According to HSE06, MgGa$_2$SnN$_4$ (Pc, #7) (temperature: 300, grain: 20) has a highest principal lattice thermal conductivity at room temperature from the Peierls–Boltzmann equation with the HSE06 hybrid functional of 65.35 W m-1 K-1, a κ$_L$,avg (300 K, isotopically pure, BTE, HSE06) of 68.13 W m-1 K-1, a relative weight of the four-phonon channel in the scattering of phonons that carry heat, from HSE06-based Boltzmann transport at room temperature of 2.4 %, a phonon MFP at 50% of cumulative κ$_L$ at room temperature from the HSE06 Boltzmann transport equation of 457.8 nm, a lattice thermal conductivity κ$_a$ at room temperature (Boltzmann transport, HSE06 hybrid functional) of 64.25 W m-1 K-1 and a lattice thermal conductivity κ$_b$ at room temperature from HSE06 BTE calculations of 58.29 W m-1 K-1.

At the r2SCAN level, Zr$_6$ON$_5$ (C2/m, #12) shows a net magnetization of 0.00 μB per atom.

At the Boltzmann equation in r²SCAN level, MgCdO2 (R-3m) shows a r2SCAN BTE coherent share of κ$_{lat}$ at room temperature of 4.00 %, a κ$_L$,max/κ$_L$,min at room temperature (r2SCAN, BTE) of 1.12, a smallest principal value of the lattice thermal conductivity tensor at room temperature from the Boltzmann transport equation with r²SCAN of 8.10 W m-1 K-1, an average phonon linewidth-to-frequency ratio at room temperature from the Boltzmann transport equation with r2SCAN of 2.50 % and a mean phonon thermal conductivity at room temperature calculated with the r2SCAN functional of 8.7 W m-1 K-1.

At the Boltzmann equation in PET-MAD, on a structure that the potential relaxed and DFT didn't, with Bi's mass set to 45 level, CaBi$_2$Te$_4$ (C2/m, #12) (temperature: 300, mass of: Bi, mass: 45.0) shows a relative coherence contribution to the lattice thermal conductivity at room temperature (BTE, machine-learned potential, mass of one element modified) of 4.65 %, a relative contribution of four-phonon processes to the scattering of heat-carrying modes at room temperature, from the Boltzmann transport equation with a machine-learned potential and one element's atomic mass modified of 8.2 %, a phonon mean free path at 50% cumulative lattice thermal conductivity at room temperature (BTE, machine-learning potential, one element's mass changed) of 32.1 nm, a κ$_L$ along a at room temperature (MLIP + BTE, one element's mass changed) of 1.83 W m-1 K-1, a κ$_{ph}$,b (300 K, BTE with an ML potential, modified mass for one atomic species) of 3.02 W m-1 K-1 and a MLIP-based κ$_{ph}$ parallel to c at room temperature from the Peierls–Boltzmann equation, with one element assigned a different atomic mass of 1.44 W m-1 K-1.

According to r2SCAN, MgCu2-type BaRh$_2$ has a largest site-resolved magnetic moment of 0.28 μB, a μ$_{0M}$ of 0.10 T, an absolute spin polarisation at the Fermi level of 34 % and a lowest energy among non-FM spin configurations, referenced to FM of 9 meV per magnetic atom.

At the r2SCAN level, a (11$\bar{2}$0)-oriented surface of SrHgS$_2$ (R$\bar{3}$m, #166) shows a surface energy γ of 0.36 J/m2.

At the r2SCAN level, Hf5ZrN3 (C2/m) shows a net magnetization of 0.00 μB per atom.

At the r²SCAN+rVV10 level, a (210)-oriented surface of In$_4$Se (I4/m, #87) shows a surface energy γ of 0.46 J/m2.

According to PBEsol, Ag$_7$Sn (P$\bar{6}$m2, #187) (wavelength: 633, thickness: 10) has a b* of 5, a CIELAB chroma of 6, a fraction of incident solar radiation absorbed by a flat surface of 20 %, a visible light transmittance of a film 10 nm thick of 32 %, a hyperbolic bandwidth of 0.00 eV and a ΔR between polarizations at 633 nm of 3 points.

At the r²SCAN, at 300 K with vibrations level, Hf$_4$NbN$_5$ (I4/m, #87) shows a mean atomic volume at room temperature (r²SCAN, lattice vibrations included) of 11.55 Å3/atom.

According to HSE06, wurtzite-stannite copper cadmium tin sulfide has a calculated energy band gap of 1.16 eV. Measurements on Cu2CdSnS4 (tetragonal, I-42m) find a band gap of 1.4 eV.

At the r2SCAN level, a (0001)-oriented surface of TiAl$_4$C$_4$ (P$\bar{3}$m1, #164) shows a surface energy γ of 1.13 J/m2.

At the r2SCAN level, a (010)-oriented surface of CaCu$_2$SiSeS$_3$ (Cm, #8) shows a surface energy γ of 0.59 J/m2.

According to r2SCAN, a (131)-oriented surface of Y$_6$RhS$_5$ (C2/m, #12) has a work function of 2.82 eV.

At the HSE06 level, Ag$_2$HgSiTe$_4$ (I$\bar{4}$, #82) shows a calculated E$_g$ (direct) of 1.16 eV.

At the HSE06 level, BaErAgS$_3$ (C2/m, #12) shows a ρ$_{calc}$ of 5.76 g cm⁻³ and an energy relative to competing phases of 11 meV per atom.

According to r2SCAN, Nb2C (Pnma) has an average volume per atom of 14.1 Å3/atom.

At the r²SCAN+rVV10 level, a (311)-oriented surface of cubic germanium telluride (Fm$\bar{3}$m, #225) shows a surface energy γ of 0.42 J/m2.

According to PBEsol, the (103) surface of LaNb2Ge2 (I4/mmm) has a surface energy γ of 1.62 J/m2.

According to r²SCAN+rVV10, the cadmium manganese gallium selenide CdMnGa₄Se₈ (P4̄, No. 81) has a largest site-resolved magnetic moment of 4.30 μB, a μ$_{0M}$ of 0.00 T and a lowest energy among non-FM spin configurations, referenced to FM of -6 meV per magnetic atom.

According to r2SCAN, Sc2Cu2P3 (R-3m) has a ρ$_{calc}$ of 4.49 g cm⁻³, an energy relative to competing phases of 3 meV per atom, a cohesive energy (E$_{coh}$) of 4.75 eV atom⁻¹ and a D(E$_F$) of 0.35 per eV per atom.

At the r²SCAN with independent particles and HSE06's gap, at long wavelengths level, MoTe2 (P63/mmc) shows a long-wavelength birefringence in the independent-particle approximation of 0.493 and an independent-particle refractive index in the long-wavelength limit of 4.09. In the lab, MoTe2 (P63/mmc) shows a size of the birefringence of 1.54 (roughly, negative, for light of 1,550 nm, by spectroscopic ellipsometry, on exfoliated multilayer flakes) and a refractive index of 4.84 (2H, at 1550 nm, in the basal plane, spectroscopic ellipsometry).

According to r2SCAN, a (105)-oriented surface of PrNi$_2$Sn$_2$ (I4/mmm, #139) (no spin) has a surface energy γ of 0.92 J/m2.

At the r2SCAN level, a (10$\bar{1}$2)-oriented surface of ScTi$_2$N$_3$ (P$\bar{3}$m1, #164) shows a surface energy γ of 1.46 J/m2.